DFT (r2SCAN) gives BaAu2H (P-6m2) an average volume per atom of 22.2 Å3/atom.
DFT-PBE predicts that Sc2BeGe2 (Immm) has an average volume per atom of 17.2 Å3/atom.
r2SCAN+D4 gives Y2UO6 (P-3m1) an average volume per atom of 12.7 Å3/atom.
DFT-PBEsol gives monoclinic BaTi$_2$Se$_4$ (P2/m, no. 10) an average volume per atom of 24.9 Å3/atom.
DFT (r2SCAN) gives cubic KCaRhH$_6$ (F$\bar{4}$3m, no. 216) an average volume per atom of 11.8 Å3/atom.
DFT-PBEsol predicts that trigonal ThIrP (P3m1, no. 156) has an average volume per atom of 19.4 Å3/atom.
DFT-PBE gives tetragonal NbPt$_3$ (I4/mmm, no. 139) an average volume per atom of 15.9 Å3/atom. When NbPt3 (P21/m) is measured, the volume is 15.35 Å³/atom (diffraction).
DFT (r2SCAN) gives monoclinic RuSi$_3$As$_3$ (Cm, no. 8) an average volume per atom of 18.5 Å3/atom.
DFT-PBEsol gives ThZnPN (R-3m) an average volume per atom of 17.7 Å3/atom.
DFT (r2SCAN) gives hexagonal Li$_3$Cl (P6$_3$/m, no. 176) an average volume per atom of 28.0 Å3/atom.
DFT (r2SCAN) gives arsenopyrite-type FeAsSe an average volume per atom of 15.7 Å3/atom.
hybrid DFT (HSE06) predicts that Rb2Ti6O13 (C2/m) has an average volume per atom of 12.9 Å3/atom.
DFT (r2SCAN) gives orthorhombic Pd$_2$B (Pnnm, no. 58) an average volume per atom of 12.7 Å3/atom. In the lab, it shows a volume of 12.47 Å³/atom (diffraction).
r2SCAN+rVV10 gives hexagonal KAs$_4$O$_6$Br (P6/mmm, no. 191) an average volume per atom of 17.5 Å3/atom. Measurements on it find a volume of 17.91 Å³/atom (diffraction).
DFT (r2SCAN) gives cubic MgPt$_3$ (Pm$\bar{3}$m, no. 221) an average volume per atom of 15.3 Å3/atom. When MgPt3 (P4/mmm) is measured, the volume is 14.00 Å³/atom (diffraction).
DFT (r2SCAN) predicts that Ba2PdHg (Fm-3m) has an average volume per atom of 32.4 Å3/atom.